{"compound": "GdFeO3-type MnBiO3", "method": "r2SCAN+U", "formation energy per atom [eV per atom]": -1.68}
{"compound": "γ-CsPbI3", "space_group": "Pnma", "method": "DFT-r2SCAN", "high-frequency dielectric constant ε∞ (r2SCAN)": 4.96}
{"compound": "CdAgTlSe2", "space_group": "P21/m", "method": "r2SCAN+rVV10", "cell volume per atom [A^3/atom]": 26.4}
{"compound": "InKTe2", "space_group": "I-4m2", "method": "DFT-r2SCAN", "formation energy per atom [eV per atom]": -0.84}
{"compound": "Au2As2O7", "space_group": "Imm2", "method": "DFT-r2SCAN", "formation energy per atom [eV per atom]": -0.70}
{"compound": "BaThF6", "space_group": "C2", "method": "DFT-r2SCAN", "cell volume per atom [A^3/atom]": 14.9}
{"compound": "α-TeO2", "space_group": "P41212", "method": "DFT-r2SCAN", "calculated Eg^dir [eV]": 3.50, "lab value": "smallest direct gap 3.79 eV (alpha-TeO2 (paratellurite), powder, diffuse reflectance spectroscopy)"}
{"compound": "zinc-blende MnS", "method": "DFT-r2SCAN", "crystal density [g/cc]": 3.40, "ΔE vs. competing phases [meV per atom]": -99, "cohesive energy [eV per atom]": 4.21, "lab value": "density 3.265 g/cm³ (cubic, F-43m, theoretical (X-ray) density); MnS (Fm-3m): cohesive energy 185 kcal/mol (six-coordinate structure)"}
{"compound": "NiY2BaO5", "space_group": "Immm", "method": "r2SCAN+U", "crystal density [g/cc]": 6.11, "ΔE vs. competing phases [meV per atom]": 0}
{"compound": "RuCoP", "space_group": "P4/nmm", "method": "r2SCAN+rVV10", "magnetic moment [Bohr magnetons per atom]": 0.61}
{"compound": "Tl5RhY", "space_group": "P4/mmm", "method": "DFT-r2SCAN", "elastic shear modulus [GPa]": 22.2, "Young's modulus [GPa]": 60}
{"compound": "Al2Hg5Br8", "space_group": "P-1", "method": "r2SCAN+D4", "crystal density [g/cc]": 5.76}
{"compound": "CeBa3Se7", "space_group": "Imm2", "method": "DFT-HSE06", "calculated Eg^dir [eV]": 1.85}
{"compound": "TlSbTe2", "space_group": "R-3m", "method": "DFT-HSE06", "calculated Eg^dir [eV]": 0.47}
{"compound": "BeHPO4·5H2O", "space_group": "P1", "method": "r2SCAN+rVV10", "formation energy per atom [eV per atom]": -1.46}
{"compound": "InSiI5", "space_group": "P21/m", "method": "DFT-r2SCAN", "crystal density [g/cc]": 4.18, "ΔE vs. competing phases [meV per atom]": 41, "cohesive energy [eV per atom]": 2.39}